orthorhombic TiNiAl2 [Cmcm] by r²SCAN → electronic density of states near the Fermi level (within about 0.2 eV) 0.522 states/eV per atom, Voigt–Reuss–Hill shear modulus 76.34 GPa, Young's modulus (Voigt–Reuss–Hill average) 193.8 GPa, Hill-averaged Poisson ratio 0.269, polycrystalline longitudinal sound velocity 7.205 km/s, aggregate shear-wave velocity V_S 4.048 km/s
monoclinic Sr4PtPd [C2/m], using the Ba4PtPd cell parameters by HISS → electronic density of states near the Fermi level (within about 0.2 eV) 0.368 states/eV per atom
orthorhombic tungsten diphosphide, +2% biaxial strain parallel to (100), zero out-of-plane strain by HSEsol+SOC → electronic density of states near the Fermi level (within about 0.2 eV) 0.132 states/eV per atom, energy relative to the unstrained structure 19.06 meV/atom, mean in-plane normal stress in the tension-positive convention 10.19 GPa
rhombohedral VRuCoSi3 [R3m], P = 3 GPa by PBEsol → electronic density of states near the Fermi level (within about 0.2 eV) 0.711 states/eV per atom
Li3Ga [Fm-3m], -1.2% biaxial strain in the (110) plane by PBEsol → electronic density of states near the Fermi level (within about 0.2 eV) 0.388 states/eV per atom, ⟨v_F⟩ 8.195 10⁵ m/s, energy relative to the unstrained structure 0.948 meV/atom, mean in-plane normal stress in the tension-positive convention -0.877 GPa
cubic Y2CuAl [Fm-3m] by WC → electronic density of states near the Fermi level (within about 0.2 eV) 0.883 states/eV per atom, ⟨v_F⟩ 2.510 10⁵ m/s
hexagonal Pd2Ge, -3% biaxial strain parallel to (0001) by HSE12s → electronic density of states near the Fermi level (within about 0.2 eV) 0.170 states/eV per atom, energy relative to the unstrained structure 14.35 meV/atom, mean in-plane normal stress in the tension-positive convention -4.980 GPa
Ti4Mo3Pt [Pmmm] by BEEF-vdW → electronic density of states near the Fermi level (within about 0.2 eV) 1.082 states/eV per atom
hexagonal HfTaCSb [P6_3mc], using the HfZrCSb cell parameters by LDA → electronic density of states near the Fermi level (within about 0.2 eV) 0.449 states/eV per atom
AuGeTe4 [C2/m], -2.4% biaxial strain in the (010) plane by HSE06 → electronic density of states near the Fermi level (within about 0.2 eV) 0.410 states/eV per atom, energy relative to the unstrained structure 5.607 meV/atom, mean in-plane normal stress in the tension-positive convention -0.840 GPa
trigonal CdGe3C2 [P3m1], P = 5 GPa by LDA → electronic density of states near the Fermi level (within about 0.2 eV) 0.245 states/eV per atom
tetragonal CoPtNi2 [P4/mmm] by HSE06 (remark: doubtful: it relaxed to a cell whose proportions differ from the given one's by over 8%) → electronic density of states near the Fermi level (within about 0.2 eV) 0.267 states/eV per atom, spin polarization P close to the Fermi level -33.64 %, Voigt–Reuss–Hill shear modulus 75.93 GPa, Young's modulus (Voigt–Reuss–Hill average) 197.6 GPa, second-order elastic constant C11 249.6 GPa, second-order elastic constant C12 189.4 GPa
cubic SrCaPtAu [F-43m] by HSE06 → electronic density of states near the Fermi level (within about 0.2 eV) 0.403 states/eV per atom, ⟨v_F⟩ 7.731 10⁵ m/s
TiPt6Pd [P4/mmm], at 15 GPa by r2SCAN+SOC → electronic density of states near the Fermi level (within about 0.2 eV) 0.839 states/eV per atom
trigonal SrYAu2Cu2 [P-3m1] by rSCAN → electronic density of states near the Fermi level (within about 0.2 eV) 0.571 states/eV per atom
C38-type manganese aluminum germanide, -2% biaxial strain parallel to (110) by HSE06 → electronic density of states near the Fermi level (within about 0.2 eV) 0.283 states/eV per atom, spin polarization P close to the Fermi level -26.14 %, max. atomic spin moment m_s 3.772 Bohr magnetons; vs experiment: unstrained MnAlGe (P4/nmm): ordered moment 1.4 μB (powder, for Mn, neutron diffraction)
tetragonal Ta3Ti2 [I4/mmm] by r2SCAN+SOC → electronic density of states near the Fermi level (within about 0.2 eV) 1.800 states/eV per atom
cubic Hf3MoN [Pm-3m] by r2SCAN+SOC → electronic density of states near the Fermi level (within about 0.2 eV) 0.493 states/eV per atom
tetragonal BaCuGaSn2 [I4mm] by HSE06 → electronic density of states near the Fermi level (within about 0.2 eV) 0.212 states/eV per atom
orthorhombic Ti2AgAl3 [Cmmm], +0.75% biaxial strain parallel to (010) by TPSS → electronic density of states near the Fermi level (within about 0.2 eV) 0.504 states/eV per atom
orthorhombic IrCu3 [Pmmm], using the IrRh3 cell parameters by r2SCAN+SOC → electronic density of states near the Fermi level (within about 0.2 eV) 0.805 states/eV per atom, ⟨v_F⟩ 3.227 10⁵ m/s
cubic Co2ZnSn [Fm-3m], +2.4% biaxial strain parallel to (110), zero out-of-plane strain by r²SCAN → electronic density of states near the Fermi level (within about 0.2 eV) 0.576 states/eV per atom, ⟨v_F⟩ 5.227 10⁵ m/s, spin polarization P close to the Fermi level -19.19 %, max. atomic spin moment m_s 0.861 Bohr magnetons, energy relative to the unstrained structure 15.89 meV/atom, mean in-plane normal stress in the tension-positive convention 7.344 GPa
rhombohedral In3Te4 [R-3m], -1.5% strain applied along the [1-100] axis by HSE06+D3(BJ) → electronic density of states near the Fermi level (within about 0.2 eV) 0.176 states/eV per atom, energy relative to the unstrained structure 1.353 meV/atom, σ (uniaxial, tension positive) -0.995 GPa
rhombohedral Hf3BN [R3m] by PBEsol (remark: doubtful: the average over energy may be far from the value at the Fermi level itself, and can even change the other way) → electronic density of states near the Fermi level (within about 0.2 eV) 0.618 states/eV per atom